1. MnPdO₄ in P2₁/c: HSE06 calculated VBM–CBM gap 1.5 eV
2. FeGeAsO₆ in P3̄1c: HSE06 calculated minimum direct energy gap 3.52 eV, mass density 5.74 g cm⁻³, energy above the convex hull of competing phases 50 meV atom⁻¹
3. Sc₂TaN₃ in Pnma: r2SCAN mean atomic volume 11 Å³ per atom
4. ScHf₄N₅ in R3̄m: r2SCAN heat of formation -2.0 eV per atom
5. Cu₂HgSnTe₂Se₂ in C2: r²SCAN+rVV10 mass density 6.63 g cm⁻³, energy above the convex hull of competing phases 23 meV atom⁻¹, cohesion energy 3.09 eV per atom
6. Sr₂Cu₂CoO₂S₂(105) in I4/mmm: HSE06, as a correction to r²SCAN+rVV10 (remark: about 0.5 eV less on a face of like energy) IP_HSE06 4.56 eV, EA (HSE06) 1.83 eV
7. h-boron nitride in P6₃/mmc, Be dopant on a B site: the study of a defect (r²SCAN+rVV10, along one configuration coordinate) HR factor of the defect 1.9, width of the acceptor-related luminescence band at room temperature 0.537 eV
8. BeSnP₂ in I4̄2d: an optimally tuned hybrid (PBE-based) tuned fraction of short-range exact exchange 21.4 %, spread of the Wannier function used for tuning 7.75 Å²
9. PdAuO2 in C2/m: r2SCAN modulus of rigidity (G) 34 GPa, modulus of elasticity in tension 94 GPa
10. HgP in C2/m: r2SCAN largest principal effective mass of holes 0.99 m₀, vertical energy spacing from the valence band edge to the next band below 2.38 eV, smallest energy separation to the next band among states near the valence band maximum 0.38 eV, splitting between the spin-up and spin-down valence band maxima 0.00 eV
11. Sr (strontium) in Fm3̄m: r²SCAN+rVV10 (remark: the magnetic order is undecided) magnetic moment per atom 0.2 Bohr magnetons per atom
12. Cd₃BeSe₄ in I4̄2m: HSE06 calculated minimum direct energy gap 2.03 eV
13. EuMgPd in Pnma: BEEF-vdW mean atomic volume 25 Å³ per atom; vs lab value: volume 23.96 Å³/atom (diffraction)
14. Ba₂Pd₅Au₁₂ in R3̄m: r2SCAN mass density 14.19 g cm⁻³, energy above the convex hull of competing phases 3 meV atom⁻¹, cohesion energy 3.83 eV per atom, DOS at EF 0.29 per eV per atom
15. Ba2TiO4 in I4/mmm: HSE06 magnetic moment per atom 0.0 Bohr magnetons per atom
16. KBiCu2S3 in P-1: r²SCAN+rVV10 magnetic moment per atom 0.0 Bohr magnetons per atom
17. Pr₂Sn₂O₇ (praseodymium stannate) in Fd3̄m, (211) surface plane, atoms: as cut: r²SCAN+rVV10 (remark: 4f levels left out) ionisation energy I at the semilocal level 5.53 eV, EA (semi-local DFT) 2.00 eV
18. HfCoZn in Imma, (010) surface, slab: large: r2SCAN meta-GGA (r2SCAN) adsorption energy for *F -3.017 eV
19. La3Ni in Pnma, (031) surface, no spin: r²SCAN+rVV10 specific surface energy 1.0 J m-2
20. KNa2Bi in Fm-3m: r2SCAN mean atomic volume 30 Å³ per atom
21. Al₄GeC₄ in P6₃mc: HSE06 calculated VBM–CBM gap 1.6 eV
22. As₁₄Te₁₃S₈ in R3̄: r²SCAN+rVV10 magnetic moment per atom 0.0 Bohr magnetons per atom
23. MnMo₇S₁₆ in Amm2: r²SCAN+rVV10 heat of formation -0.9 eV per atom
24. LiGe₃P₃ in Pmc2₁: HSE06 calculated minimum direct energy gap 1.85 eV, calculated band gap in the presence of spin-orbit coupling 1.48 eV
25. Er3Cu3Sb4 in I-43d, (310) surface: r2SCAN specific surface energy 1.1 J m-2
26. InSbS₄ in P2/m: the study of doping limits (r²SCAN+rVV10, against HSE06's band edges) E_CBM − E_pin for n-type doping -0.31 eV, p-type doping limit above the VBM 0.65 eV, minimum of the electron and hole doping limits -0.31 eV
27. CdZnSi2P4 in I-4, Ge on P's site: the study of a defect (r²SCAN, against HSE06's band edges) formation energy of the defect with the Fermi level at mid-gap, under growth conditions that favour it 1.16 eV
28. ZrRh7 in Fm-3m: r²SCAN, from the Fermi surface ⟨ωp⟩ 6.63 eV
29. Sn₈Nb₇O₂₄(AsO₄) in Cm: r²SCANh magnetic moment per atom 0.0 Bohr magnetons per atom
30. Mg₂Nb₂VO₈ in C2/c: HSE06 calculated minimum direct energy gap 1.85 eV
31. Mn₃CoP₄ in Pm: r2SCAN bulk modulus K 124 GPa
32. Cu2HfGa in Fm-3m: r²SCAN+rVV10 mean atomic volume 14 Å³ per atom